Calculated properties

formula  symmetry  case  method  remark  result  experimental value
polar orthorhombic (Pca21) HfO2 with La on 6.25% of the cation sites and Ta on 6.25% of the cation sites  -  stress-free, one quasi-random Hf28La2Ta2O64 cell  r²SCAN  not checked against measurements  cell length a 5.274 Å; lattice constant b 5.070 Å; c 5.095 Å  -
NbIr3  Pm-3m  -  PBEsol  -  cell length a 3.881 Å  a = 3.89 Å (diffraction)
Sc4NCl6  Pbam  axes c < a < b  r²SCAN  -  cell length a 11.734 Å; lattice parameter b 11.908 Å; lattice constant c 3.493 Å  -
cadmium-doped wurtzite ZnS (25% of cation sites)  -  stress-free, one quasi-random Zn36Cd12S48 cell  LDA  not checked against measurements  cell length a 3.820 Å; c 6.263 Å  -
(Be, O)-codoped GaN in the layered hexagonal structure (buckling fixed at zero, 8.33% cation and 8.33% anion substitution, respectively)  -  stress-free, one quasi-random Ga44Be4N44O4 cell  PBEsol  not checked against measurements  cell length a 3.263 Å; c 4.760 Å  -
layered hexagonal phase of ZnO with a magnesium cation fraction of 16.7%, constrained to stay flat  -  clamped to the wurtzite phase's (0001) plane at -1% biaxial strain, one quasi-random Zn40Mg8O48 cell  PBEsol  not checked against measurements  cell length a 3.204 Å; c 4.970 Å  -
h-BN-like layered hexagonal ZnO (layers held flat)  -  clamped to the wurtzite phase's (0001) plane at +2% biaxial strain  r2SCAN+rVV10  not checked against measurements  cell length a 3.290 Å; c 4.678 Å  -
Ca-Zr co-doped wurtzite AlN with 12.5% Ca and 12.5% Zr on the cation sites  -  stress-free, one quasi-random Al36Ca6Zr6N48 cell  HSE06  not checked against measurements  cell length a 3.265 Å; c 5.075 Å  -